{"formula": "SnHf2Se6", "sg": "R-3", "xc": "DFT (LDA)", "atomic volume [Å³ per atom]": 24}
{"formula": "Pb3SnF4Br4", "sg": "Cm", "case": "uniaxial strain ε = +1.6% along [010]", "xc": "hybrid DFT (HSE06)", "calculated VBM–CBM gap [eV]": 3.3}
{"formula": "WVZr2", "sg": "R-3m", "xc": "optB86b-vdW", "magnetic moment [Bohr magnetons per atom]": 0.0}
{"formula": "Rb4SSe", "sg": "P4/mmm", "xc": "DFT-PBEsol", "remark": "without LO-TO splitting", "highest-frequency Γ mode without LO–TO splitting [cm⁻¹]": 157}
{"formula": "In3Y6PN2", "sg": "C2/m", "case": "constrained to the Sc6In3PN2 lattice", "xc": "DFT-PBEsol", "remark": "without LO-TO splitting", "highest-frequency Γ mode without LO–TO splitting [cm⁻¹]": 502}
{"formula": "ZrSnS2Te2", "sg": "P3m1", "case": "+1.5% uniaxial strain along [11-20]", "xc": "rVV10", "remark": "without LO-TO splitting", "highest-frequency Γ mode without LO–TO splitting [cm⁻¹]": 280}
{"formula": "RuVW4", "sg": "P4/mmm", "xc": "DFT-PBEsol", "lowest optical phonon frequency at Γ (imaginary shown as negative) [cm⁻¹]": 83.28}
{"formula": "WSO2", "sg": "Cmmm", "xc": "DFT-PBEsol", "ΔHf [eV/atom]": -1.2}
{"formula": "Ga4SeS3Te2", "sg": "Cm", "xc": "DFT-PBEsol", "remark": "doubtful", "CBM effective mass [m₀]": 0.37}
{"formula": "CoRuScP2", "sg": "I-4m2", "xc": "PET-OMat-S (machine-learned potential)", "ΔHf [eV/atom]": -0.9}
{"formula": "MgAgCu", "sg": "P4/nmm", "xc": "AM05", "electronic density of states near the Fermi level (within about 0.2 eV) [states/eV per atom]": 0.306}
{"formula": "BeO", "sg": "P42/mnm", "case": "[100] axis strained by +4.5%, remaining dimensions unchanged", "xc": "DFT-PBEsol", "lowest optical phonon frequency at Γ (imaginary shown as negative) [cm⁻¹]": 196.4, "average high-frequency dielectric constant": 3.061, "static refractive index n(0) averaged over directions": 1.750, "observed": "unstrained BeO (hexagonal, P63mc): refractive index 1.72 (at 589 nm); unstrained BeO (wurtzite, P63mc): electronic permittivity 3"}
{"formula": "InGe2Te3", "sg": "P-3m1", "case": "constrained to the InSn2Te3 lattice", "xc": "DFT-PBEsol", "electronic density of states near the Fermi level (within about 0.2 eV) [states/eV per atom]": 0.448, "polarization-averaged intraband plasma energy [eV]": 3.901, "ωp (basal plane) [eV]": 3.780, "intraband plasma energy for polarisation parallel to the c axis [eV]": 4.131, "mean ρ0 × λ over crystal directions [10⁻¹⁶ Ω m²]": 20.95, "basal-plane ρλ [10⁻¹⁶ Ω m²]": 22.18}
{"formula": "Li2SiO3", "sg": "Cmc21", "xc": "rigid-ion Morse (force field)", "atomic volume [Å³ per atom]": 10, "observed": "volume 9.83 Å³/atom (298 K, diffraction)"}
{"formula": "Al9Mo2Nb", "sg": "Fmmm", "xc": "hybrid DFT (HSE06)", "remark": "without LO-TO splitting", "highest-frequency Γ mode without LO–TO splitting [cm⁻¹]": 412}
{"formula": "Ag2Cs3Cl", "sg": "P4/mmm", "xc": "TASK", "CBM effective mass [m₀]": 0.49}